Ga3P2As [Imm2, #44] was studied in PBEsol, where its unit-cell edge length a equals 3.898 Å, its b lattice parameter equals 11.69 Å and its cell parameter along the c axis equals 5.505 Å. A Bi_Te center in 2H-tungsten ditelluride [P6_3/mmc, #194] (1 in 16) was studied in rev-vdW-DF2, where its unit-cell edge length a equals 3.527 Å, its mean distance between the dopant and its 3 nearest neighbours equals 2.882 Å and its ΔV_atom/V_atom equals -0.027 %. Within PBE, FeAl2B6 [R-3m, #166] is found to have a unit-cell edge length a of 5.159 Å and a cell parameter along the c axis of 9.609 Å. Within PBE, a W_Mo center (site 3 of 4) in Ta2NbMo4 [Fmm2, #42] (25% W) is found to have a unit-cell edge length a of 3.213 Å, a b lattice parameter of 4.608 Å, a cell parameter along the c axis of 31.73 Å, a mean distance between the dopant and its 14 nearest neighbours of 2.968 Å and a ΔV_atom/V_atom of 0.203 %. Within r2SCAN, ordered ZrSnS2.5Se1.5 [Cm, #8] is found to have a unit-cell edge length a of 13.00 Å, a b lattice parameter of 7.580 Å and a cell parameter along the c axis of 7.398 Å. In experiments on Nb5Te4 (I4/m), a = 10.231, c = 3.719 Å (Ti5Te4 type). Within PBEsol, Nb5Te4 [I4/m, #87] is found to have a unit-cell edge length a of 10.27 Å and a cell parameter along the c axis of 3.628 Å. Sn3S5Se [P3m1, #156] was studied in PBE+D3(BJ), where its unit-cell edge length a equals 3.696 Å and its cell parameter along the c axis equals 17.51 Å. When SrAg4Sb2 (R-3m) is measured, a = 4.74, c = 25.029 Å (295 K, diffraction). Within r2SCAN, SrAg4Sb2 [R-3m, #166] is found to have a unit-cell edge length a of 4.749 Å, a cell parameter along the c axis of 25.36 Å, a mass density of 7.671 g/cm3, a mean nearest-neighbour distance of 2.896 Å and a shortest interatomic contact of 2.804 Å. Experiment gives ZnWO4 (P2/c) a = 4.698, b = 5.722, c = 4.928 Å (powder XRD, on the paper's own axes). Within PBE, monoclinic zinc tungstate is found to have a unit-cell edge length a of 4.739 Å, a b lattice parameter of 5.819 Å and a cell parameter along the c axis of 4.978 Å. Measurements on Nb3Cl8 (P-3m1) find a = 6.746, c = 12.281 Å (300 K, synchrotron powder XRD). Nb3Cl8 (triniobium octachloride) [P-3m1, #164] was studied in PBE+D3(BJ), where its unit-cell edge length a equals 6.712 Å and its cell parameter along the c axis equals 12.14 Å. Within PBE, a Hg_Ir center in A15 Ti3Ir (1 in 8) is found to have a unit-cell edge length a of 5.039 Å, a mean distance between the dopant and its 12 nearest neighbours of 2.893 Å and a ΔV_atom/V_atom of 1.358 %. Within PBEsol, Hg substituting for Cd in NaTl-type LiCd [Fd-3m] (3.12% Hg) is found to have a unit-cell edge length a of 6.591 Å, a mean distance between the dopant and its 8 nearest neighbours of 2.849 Å and a ΔV_atom/V_atom of -0.305 %. A Sb_Bi center in rhombohedral bismuth (6.25% Sb) was studied in r2SCAN, where its unit-cell edge length a equals 4.524 Å and its mean distance between the dopant and its 6 nearest neighbours equals 3.315 Å. A Be_Al center (site 2 of 2) in Ga4Al2SbAs5 [P3m1, #156] (12.5% Be) was studied in PBEsol, where its unit-cell edge length a equals 4.020 Å, its cell parameter along the c axis equals 20.02 Å, its mean distance between the dopant and its 4 nearest neighbours equals 2.296 Å and its ΔV_atom/V_atom equals -1.586 %. Measurements on C (Fmmm) find a = 2.456, b = 4.254, c = 6.696 Å (diffraction, on the paper's own axes). Measurements on C (phase not stated) find a density of 2.25 g/cm³. Within r2SCAN+rVV10, C [Fmmm] is found to have a unit-cell edge length a of 2.458 Å, a b lattice parameter of 4.255 Å, a cell parameter along the c axis of 6.704 Å, a mass density of 2.276 g/cm3, a mean nearest-neighbour distance of 1.418 Å and an average interlayer spacing of 3.352 Å. Within PBE, B substituting for C in NbMoCN [P3m1] (1 in 9) is found to have a unit-cell edge length a of 2.973 Å, a cell parameter along the c axis of 5.521 Å, a mean distance between the dopant and its 6 nearest neighbours of 2.209 Å and a ΔV_atom/V_atom of 0.429 %. In experiments on Li3Au (Fm-3m), a = 6.302 Å (Fe3Al type (D0_3)). Within PBEsol, Li3Au [Fm-3m, #225] is found to have a unit-cell edge length a of 6.217 Å. Within PBE, Ge substituting for Pb in SiPb [P63mc] (1 in 18) is found to have a unit-cell edge length a of 4.402 Å, a cell parameter along the c axis of 7.224 Å, a mean distance between the dopant and its 4 nearest neighbours of 2.494 Å and a ΔV_atom/V_atom of -1.876 %. ordered Sc2In0.5Ga0.5 [P-6m2, #187] was studied in PBE, where its unit-cell edge length a equals 4.945 Å, its cell parameter along the c axis equals 6.203 Å, its mass density equals 4.606 g/cm3, its mean nearest-neighbour distance equals 2.920 Å and its mean bond length at the Sc site for 11-fold coordination equals 3.167 Å. ordered Na0.5Li0.5NbO3 [R3, #146] was studied in PBE, where its unit-cell edge length a equals 5.393 Å, its cell parameter along the c axis equals 14.01 Å, its mass density equals 4.402 g/cm3, its mean nearest-neighbour distance equals 1.960 Å and its mean bond length at the Nb site for 3-fold coordination equals 1.886 Å. Within PBE, Ru2GeSi [P21] is found to have a unit-cell edge length a of 4.807 Å, a b lattice parameter of 4.817 Å and a cell parameter along the c axis of 4.825 Å. Within LDA, Ba2TiSnO6 [Fm-3m] is found to have a unit-cell edge length a of 8.015 Å. A Sb_Sn center in RbKSn2O3 [R-3m, #166] (under +1% of biaxial strain in the (0001) plane (on the ordered crystal's own axes), 12.5% Sb) was studied in PBEsol, where its unit-cell edge length a equals 6.156 Å, its cell parameter along the c axis equals 14.21 Å, its mean distance between the dopant and its 3 nearest neighbours equals 2.006 Å and its ΔV_atom/V_atom equals -0.876 %. A Pb_In center (next to 1 As and 3 P) in In2AlPAs2 [P3m1, #156] (1 in 8) was studied in PBE, where its unit-cell edge length a equals 4.241 Å, its cell parameter along the c axis equals 10.40 Å, its mean distance between the dopant and its 4 nearest neighbours equals 2.756 Å and its ΔV_atom/V_atom equals 2.174 %.